First-principles data

At the rev-vdW-DF2 level, monoclinic SnGe3Se3Te (Pm) (+1.12% shear strain between [010] and [100]) shows a mh* (harmonic average over directions) of 0.344 m_0, a strain-induced change in total energy of 0.356 meV atom⁻¹ and a shear component of the stress tensor of 0.398 GPa.

At the PBEsol level, tetragonal ZrTaNi2Ge4 (P4mm) (+3.6% shear strain between [001] and [100]) shows a density of electronic states g(E) within roughly 0.2 eV on either side of the Fermi level of 0.751 states/eV per atom, a strain-induced change in total energy of 6.717 meV atom⁻¹ and a shear component of the stress tensor of 3.946 GPa.

At the r2SCAN+rVV10 level, monoclinic OsS2Br12 (C2/m) (at 1.5 GPa) shows a distance from sulfur to the furthest atom in its first coordination sphere of 2.263 Å and a volume change of -8.935 %.

According to r2SCAN, CdSnSTe (I-4m2) has a density of 6.162 g/cm3, a mean nearest-neighbour distance of 2.810 Å, an a of 5.981 Å, a lattice parameter c of 11.78 Å and a mean bond length between the Cd site and its 6 nearest neighbours of 2.979 Å.

According to HSE06, orthorhombic MgZnGa2Al2O8 (Imm2) (-1% biaxial strain in the (001) plane) has a V/N of 9.8 Å^3/atom.

At the r2SCAN+D3(BJ) level, triclinic C14H4Te12 (P-1) (at 1.5 GPa) shows an a of 6.654 Å, a b of 6.749 Å, a lattice parameter c of 13.80 Å, a density of 4.917 g/cm3, a mean nearest-neighbour distance of 1.574 Å and a shortest H–neighbor distance in the first coordination shell of 1.087 Å.

At the HSE06 level, rhombohedral CdHgZn3S5 (R3m) shows a calculated VBM–CBM gap of 1.78 eV.

At the PBEsol level, tetragonal Ti4RuFe3 (I4/mmm) (remark: doubtful: the average over energy may be far from the value at the Fermi level itself, and can even change the other way) shows a density of electronic states g(E) within roughly 0.4 eV on either side of the Fermi level of 0.469 states/eV per atom.

At the r2SCAN level, orthorhombic AgTiSnS4 (Imma) (-2% uniaxial strain along [001]) shows a V/N of 21.2 Å^3/atom.

According to optPBE-vdW, monoclinic Y3Mg4Al2 (C2/m) has a density of electronic states g(E) within roughly 0.2 eV on either side of the Fermi level of 0.629 states/eV per atom.

According to PBEsol, orthorhombic KCNS (+3% uniaxial strain along [100]) has an a of 6.860 Å, a b of 6.476 Å, a lattice parameter c of 7.474 Å, a density of 1.944 g/cm3, a mean nearest-neighbour distance of 1.730 Å and a shortest N–neighbor distance in the first coordination shell of 1.193 Å. Experimentally, KCNS (Pbcm) has a = 6.66, b = 6.635, c = 7.58 Å (diffraction, on the paper's own axes). Experimentally, unstrained KCNS (Pbcm) has a density of 1.88 g/cm³ (298 K).

At the rev-vdW-DF2 level, trigonal AlBiSiS (P3m1) shows a heat of formation of -0.30 eV/atom.

At the PBEsol level, orthorhombic Ir6LiAl5 (Cmmm) (+1% uniaxial strain along [001]) shows a V/N of 13.2 Å^3/atom.

According to SevenNet-l3i5 (machine-learned potential), Ag6Si (R-3m) has a V/N of 17.7 Å^3/atom.

At the GLLB-SC level, InGaAl8As4P6 (Pm) (-0.75% biaxial strain in the (001) plane) shows a calculated VBM–CBM gap of 2.33 eV.

At the r2SCAN level, cubic Rb2CaHgF6 (Fm-3m) shows an electron band mass of 0.69 m_0.